## BaSc2S4O12 in P-1
DFT-PBEsol results
conduction-band effective mass: 1.47 m0

## C<sub>8</sub>H<sub>28</sub>F<sub>6</sub>N<sub>2</sub>O<sub>4</sub>V<sub>2</sub> in No. 2, at 2 GPa
r2SCAN+D3(BJ) results
magnetic moment per atom: 0.04 μ_B/atom

## chalcopyrite copper gallium ditelluride in No. 122, -0.5% uniaxial strain along [110]
hybrid DFT (HSE06) results
calculated minimum direct band gap: 1.339 eV
direction-averaged hole mass m<sub>h</sub> (harmonic mean): 0.196 m0
E(ε) − E(0): 0.158 meV atom⁻¹
longitudinal stress in uniaxial tension (+) or compression (−): -0.366 GPa
expt.: CuGaTe2 (I-42d): hole mass = 0.65 m_e (powder, doped, 300 K, density-of-states mass from measured Seebeck and Hall data); unstrained CuGaTe2 (I-42d): band gap = 1.24 eV (at about 300 K)

## In3AlNAs3 in P3m1, +2.4% biaxial strain in the (0001) plane, other dimensions held
vdW-DF results
E(ε) − E(0): 10.91 meV atom⁻¹
average in-plane stress (tensile positive): 2.623 GPa

## C3Se8 in P-1
rev-vdW-DF2 results
remark: doubtful
direction-averaged hole mass m<sub>h</sub> (harmonic mean): 0.942 m0

## TiV<sub>2</sub>Ta<sub>3</sub>Ge<sub>3</sub> in No. 38, +4.5% shear strain between [001] and [100]
DFT-PBEsol results
average nearest-neighbor distance: 2.532 Å
d<sub>min</sub>(Ti–first shell): 2.460 Å
distance from Ti to its farthest first-shell neighbor: 3.020 Å

## PdAgBr6 in C2/m, +0.5% biaxial strain in the (001) plane
r2SCAN+D3(BJ) results
DOS near E<sub>F</sub> (about ±0.2 eV): 0.348 states/eV per atom
E(ε) − E(0): 0.080 meV atom⁻¹
average in-plane stress (tensile positive): 0.135 GPa

## Cd<sub>3</sub>Hg<sub>2</sub>SSe<sub>4</sub> in No. 160
DFT (r2SCAN) results
mass per unit volume: 6.330 g/cm3
average nearest-neighbor distance: 2.632 Å
a-axis lattice constant: 4.320 Å
lattice constant c: 52.90 Å
⟨d<sub>NN</sub>⟩ (Hg site, 4-fold coordination): 2.667 Å

## ScAl<sub>2</sub>GaN<sub>4</sub> in No. 65
DFT (r2SCAN) results
ΔH<sub>f</sub>: -1.25 eV per atom

## B1 rubidium fluoride, +1% uniaxial strain along [001]
DFT-PBEsol results
mass per unit volume: 3.906 g/cm3
average nearest-neighbor distance: 2.800 Å
d<sub>min</sub>(Rb–first shell): 2.800 Å
distance from Rb to its farthest first-shell neighbor: 2.833 Å
average lateral strain: -0.173 %
expt.: unstrained RbF (rock salt, Fm-3m): density = 3.843 g/cm³ (300 K, X-ray density)

## A15 trimolybdenum silicide, -3% biaxial strain in the (001) plane
PET-OMAD-S (machine-learned potential) results
V/N: 13.7 A^3/atom
expt.: unstrained Mo3Si (Pm-3n): volume = 14.64 Å³/atom (diffraction)

## cubic BaFeO<sub>3</sub> in No. 221, -2.4% uniaxial strain along [111]
DFT (r2SCAN) results
V/N: 12.1 A^3/atom
expt.: unstrained BaFeO3 (R3m): volume = 13.08 Å³/atom (293 K, diffraction)

## fct PtFe
AM05 results
remark: not the ground state
V/N: 13.2 A^3/atom
expt.: volume = 13.80 Å³/atom (diffraction)

## Zr<sub>2</sub>CuGa<sub>3</sub> in No. 166
PET-OMat-S (machine-learned potential) results
remark: without LO-TO splitting
ω<sub>max</sub>(Γ): 283 1/cm

## Cs<sub>2</sub>SiF<sub>6</sub> (cesium silicofluoride) in No. 225
GW (G0W0 from PBEsol) results
calculated minimum direct band gap: 10.75 eV

## AgAuCl<sub>4</sub> (silver tetrachloroaurate) in No. 12, +3% uniaxial strain along [001]
r2SCAN+D3(BJ) results
calculated minimum direct band gap: 0.966 eV

## Sc<sub>4</sub>SbS<sub>3</sub> in No. 25
MACE-MPA-0 (machine-learned potential) results
Hill shear modulus: 45.46 GPa
Young's modulus (Voigt–Reuss–Hill average): 113.2 GPa
Poisson's ratio (Voigt–Reuss–Hill average): 0.245
longitudinal sound speed in the polycrystalline material: 5.734 km s⁻¹
polycrystalline transverse sound velocity: 3.334 km s⁻¹
Debye temperature (elastic): 404.4 K

## PuIn<sub>2</sub> in No. 65, +2.25% biaxial strain in the (100) plane, other dimensions held
DFT (r2SCAN) results
remark: not the ground state; doubtful: it relaxed to a cell whose proportions differ from the given one's by over 8%
DOS near E<sub>F</sub> (about ±0.4 eV): 1.296 states/eV per atom
maximum site-projected spin moment: 5.364 Bohr magnetons
E(ε) − E(0): 9.667 meV atom⁻¹
average in-plane stress (tensile positive): 2.558 GPa

## Hf<sub>3</sub>S<sub>4</sub>SeTe in No. 156
N12 results
DOS near E<sub>F</sub> (about ±0.2 eV): 0.213 states/eV per atom

## Ca<sub>2</sub>NiAsO<sub>6</sub> in No. 87
DFT (r2SCAN) results
magnetic moment per atom: 0.11 μ_B/atom

## C<sub>18</sub>H<sub>12</sub>N<sub>6</sub>NiS<sub>4</sub> in No. 2, at 3 GPa
r2SCAN+D3(BJ) results
V/N: 10.8 A^3/atom
expt.: C18H12N6NiS4 (P-1) at ambient pressure: volume = 12.44 Å³/atom (100 K, diffraction)

## SrLi<sub>2</sub>Pd in No. 63
MACE-MPA-0 (machine-learned potential) results
lowest optical-branch frequency at the BZ center (negative for an imaginary mode): 46.39 1/cm

## ScGa2AlN4 in Pm, +2.25% shear strain between [100] and [010]
GLLB-SC results
remark: doubtful
direction-averaged hole mass m<sub>h</sub> (harmonic mean): 0.791 m0

## MnCoBi<sub>3</sub> in No. 65, +5.4% shear strain between [001] and [010]
DFT (r2SCAN) results
magnetic moment per atom: 0.87 μ_B/atom

## NaFeF<sub>3</sub> (sodium iron trifluoride) in No. 63
DFT-PBEsol results
distance from Fe to its farthest first-shell neighbor: 2.088 Å

## HfZrS<sub>2</sub>Te<sub>2</sub>, two-dimensional crystal, +1.5% uniaxial strain in its plane, at right angles to a shortest lattice vector
DFT (r2SCAN) results
remark: doubtful: the k-mesh, or the interpolation on it, may be too coarse
lowest optical-branch frequency at the BZ center (negative for an imaginary mode): -108.3 1/cm

## Ti3Rh6MnFe2 in C2/m
PET-OMat-S (machine-learned potential) results
remark: not the ground state
Hill shear modulus: 71.90 GPa
Young's modulus (Voigt–Reuss–Hill average): 187.9 GPa
Poisson's ratio (Voigt–Reuss–Hill average): 0.306
longitudinal sound speed in the polycrystalline material: 5.304 km s⁻¹
polycrystalline transverse sound velocity: 2.802 km s⁻¹
Debye temperature (elastic): 386.8 K

## C<sub>6</sub>H<sub>5</sub>FN<sub>2</sub> in No. 2
rVV10 results
calculated minimum direct band gap: 3.483 eV

## AlGa3Te3Se in Cm, +1% biaxial strain in the (001) plane
HSE06+D3 results
calculated minimum direct band gap: 1.308 eV
E(ε) − E(0): 1.733 meV atom⁻¹
average in-plane stress (tensile positive): 0.975 GPa

## MnAu2Sn in Fm-3m, +1.5% uniaxial strain along [111]
MS1 results
DOS near E<sub>F</sub> (about ±0.2 eV): 0.256 states/eV per atom
average electron speed at the Fermi level: 9.459 10⁵ m/s
spin polarization near the Fermi level: -32.83 %
maximum site-projected spin moment: 4.165 Bohr magnetons

## Mg<sub>4</sub>RhNi<sub>2</sub>Ag in No. 166
DFT-PBEsol results
V/N: 14.9 A^3/atom

## Pb2MnO3 in P-3m1
PBEsol+U results
magnetic moment per atom: 0.68 μ_B/atom